Relaxed structures from a DFT study of interstitial Pt in GaAs (F-43m)

They can include metastable forms and reference structures, such as a clean host or a free molecule. Learned potentials proposed many of the starting structures, and made any amorphous part.

A periodic cell (As27Ga27Pt), relaxed in DD-RSH-CAM with forces of up to 0.23 eV/Å left:
55
Lattice="-8.502 0 8.502 0 8.502 8.502 -8.502 8.502 0" pbc="T T T"
Ga -2.788 2.756 0.061
Ga -0.07 2.738 2.802
Ga -5.652 2.845 2.827
Ga -8.472 5.663 2.843
As -4.23 4.266 4.232
As -7.06 7.099 4.24
As -9.949 9.876 4.267
Ga -5.671 0.032 5.674
Ga -8.484 2.832 5.664
Ga -2.834 2.845 5.661
Ga -11.29 5.668 5.679
Ga -5.649 5.674 5.651
Ga -8.471 8.503 5.667
As -7.047 9.923 7.049
As -7.069 4.259 7.071
As -9.887 7.101 7.08
As -4.241 7.1 7.067
As -12.741 9.938 7.075
As -9.938 12.783 7.057
Ga -8.43 11.415 8.431
Ga -5.674 2.828 8.49
Ga -8.483 5.669 8.492
Ga -2.855 5.659 8.484
Ga -5.661 8.51 8.477
Ga -11.284 8.55 8.476
Ga -14.087 5.72 8.591
Ga -8.586 16.993 8.579
As -9.9 4.246 9.912
As -7.071 7.105 9.89
As -12.68 7.152 9.93
As -15.591 9.901 9.905
As -4.249 9.886 9.943
As -9.855 9.986 9.86
As -12.76 12.751 9.9
As -7.042 12.785 9.93
As -9.96 15.542 9.96
Ga -11.311 5.673 11.318
Ga -5.686 5.661 11.296
Ga -14.155 8.519 11.325
Ga -8.471 8.55 11.288
Ga -11.286 11.371 11.288
Ga -11.384 16.948 11.382
As -15.679 12.748 12.585
As -9.929 7.163 12.687
As -12.7 9.939 12.696
As -7.064 9.94 12.739
As -9.891 12.757 12.75
As -12.792 15.538 12.792
Ga -8.61 5.738 14.109
Ga -14.116 11.277 14.108
Ga -11.336 8.525 14.157
Pt -14.848 13.533 14.805
As -9.9 9.907 15.583
As -15.615 15.736 15.631
As -12.591 12.737 15.654
